Formula, Symmetry, Theory, Remark, Formation energy [eV/atom], experimental value
Cu₄NiRu, No. 123, r²SCAN+rVV10, -, 0.1, -
Ca₃GeIn₂, No. 65, HSE06, -, -0.5, -
BV₂, No. 140, LAK, doubtful: it includes the strain energy of another functional's geometry, -0.6, -
ordered In₀.₄Ga₀.₆Sb, No. 119, BEEF-vdW, -, -0.1, -
MnAuNi, I4mm, PBEsol, not the ground state, 0.0, -
NaCd2GaO4, I-42m, HSE06, -, -1.5, -
NaAg3Br3I, P4/mmm, vdW-DF-cx, -, -0.8, -
MoO₆Ra₂Y, No. 225, GAM, -, -2.3, -
C₂Hf₂NNb, No. 107, PET-OMAD-S (machine-learned potential), -, -1.2, -
CdMg₃SSe₂Te, No. 8, PET-OMAD-S (machine-learned potential), -, -1.0, -
RbC, Immm, RPA@r²SCAN, -, 0.1, -
AgBiO₂, No. 12, HSE06, -, -0.7, -
CuSe₂Tl, No. 122, PET-OMAD-S (machine-learned potential), -, -0.2, "formation enthalpy -97.91 kJ/mol (298 K, EMF)"
PtIn2, Fm-3m, PBEsol, -, -0.5, -
BaSnV2O8, P-3m1, HSE06, -, -2.5, -
InKSe₂, No. 119, RPA@r²SCAN, -, -1.1, -
BaCu2SnS3Se, P1, PBEsol, -, -0.8, -
Ga7As5Sb2, I-4m2, vdW-DF3-opt1, doubtful: it includes the strain energy of another functional's geometry, -0.2, -
MgAgCl3, R-3, PBEsol, -, -1.3, -
Mg₂Y, No. 139, SCAN+rVV10, -, -0.1, Mg2Y (P63/mmc): formation enthalpy -36.01 kJ/mol (calorimetry)
PdSbZr₆, No. 200, HSE06, doubtful: it includes the strain energy of another functional's geometry, -0.4, -
Cr₅Ga₂Hf, No. 115, PET-OMat-S (machine-learned potential), -, 0.1, -
In2AlP2Sb, P3m1, r²SCAN+SOC, -, -0.3, -
AgLiY₂, No. 123, PBEsol, -, -0.1, -